HfS3 (space group P21/m); r²SCAN+D3(BJ); average distance between Hf and its 8 nearest neighbours: 2.610 angstrom
Ir3Pt (space group R-3m); DFT (PBEsol); cell volume per atom: 14.3 Å3/atom
α-HGaO2; hybrid DFT (HSE06); E_form: -1.63 eV per atom [observed: formation enthalpy = -705.1 kJ/mol (powder, from solubility measurements and heat-capacity entropy)]
Ag8CuIn3 (space group P3m1), neutral silver vacancy (site 6 of 8), calculated in a cell of 48 atoms; r²SCAN+rVV10+SOC (remark: doubtful: the cells may differ in a second way, such as a distortion that only some of them made, so their differences needn't come from the stated change); average DOS within approximately ±0.4 eV of the Fermi level: 0.290 states/eV per atom
Sc4CN (space group C2/m), (010) surface, 6.5 Å film; r²SCAN+D3(BJ); work function Φ: 3.07 eV
Li4CuNCl2 (space group Immm); hybrid DFT (HSE06); calculated energy band gap: 2.48 eV
MgCd2S3 (space group P3m1), bismuth dopant on a sulfur site (site 1 of 6), 1 of 18 replaced; PBEsol+D3; total spin magnetic moment of the cell: 0.999 μ_B; highest spin magnetic moment among all atomic sites: 0.242 μ_B
KLiPdCl6 (space group P312), (11-20) surface, 9.4 Å film; PET-OMat-S (machine-learned potential); surface formation energy: 0.32 J m-2
CsAuF6(11-20) surface (space group R-3m), 16.1-Å-thick slab; hybrid DFT (HSE06); calculated energy band gap: 4.63 eV
Na2LaSbTe4 (space group P2/m); DFT (r2SCAN); bulk modulus B: 30 GPa
TaNb2Mo3 (space group P4/mmm); DFT (PBEsol); average DOS within approximately ±0.2 eV of the Fermi level: 0.584 states/eV per atom; isotropic shear modulus μ (Hill approximation): 91.20 GPa; E_Hill: 242.7 GPa; single-crystal elastic constant C11: 415.9 GPa; single-crystal elastic constant C12: 147.5 GPa; single-crystal elastic constant C13: 150.4 GPa
Ba3FeNb2O9 (space group P-3m1), titanium dopant on a niobium site, 1 of 6 replaced; DFT (r2SCAN); substitutional energy: -1.08 eV
M'-YTaO4, molybdenum dopant on a tantalum site, 1 of 4 replaced; DFT-LDA; total spin magnetic moment of the cell: 1 μ_B; highest spin magnetic moment among all atomic sites: 0.706 μ_B
LaY2Ga6 (space group R-3m); DFT (r2SCAN); v_t (polycrystal): 3.097 km s⁻¹; Θ_D (elastic): 363.9 K
La2Zn2AsSbO2 (space group P4mm), aluminum dopant on a zinc site, 1 of 8 replaced; r²SCAN+rVV10+SOC; calculated energy of the lowest unoccupied state relative to the highest occupied state: 0.000 eV
TaAuAl (space group P4/nmm); PET-OMat-S (machine-learned potential); cell volume per atom: 17.4 Å3/atom
SbSe2 (space group P-3m1), 2D sheet, layer count 5; rVV10; average DOS within approximately ±0.2 eV of the Fermi level: 0.659 states/eV per atom
Ba3InO (space group Pm-3m); DFT-LDA; average DOS within approximately ±0.4 eV of the Fermi level: 0.804 states/eV per atom
La4HfZrRu2As4O4 (space group I-42m); DFT (r2SCAN); cell volume per atom: 19.4 Å3/atom
Y5Bi4S (space group I4/m), (001) surface, 9.2 Å film; HSE03; average DOS within approximately ±0.2 eV of the Fermi level: 0.251 states/eV per atom
ReAu5 (space group Amm2); DFT (PBEsol); calculated energy band gap: 0.00 eV
Mg2Au3Ag4 (space group C2/m), neutral silver vacancy (next to 4 Ag, 4 Au and 4 Mg), supercell size: 36 atoms, reference: pure elements; hybrid DFT (HSE06) (remark: doubtful: it includes the strain energy of another functional's geometry); ΔE_f: 0.84 eV
AgIn4AlTe8 (space group P-42m), antimony dopant on a tellurium site (next to 1 Ag and 2 In), 1 of 16 replaced; DFT (PBEsol); calculated energy of the lowest unoccupied state relative to the highest occupied state: 0.000 eV
RbTlAu2I4(010) surface (space group I222), 12.8-Å-thick slab; DFT (PBEsol); surface formation energy: 0.08 J m-2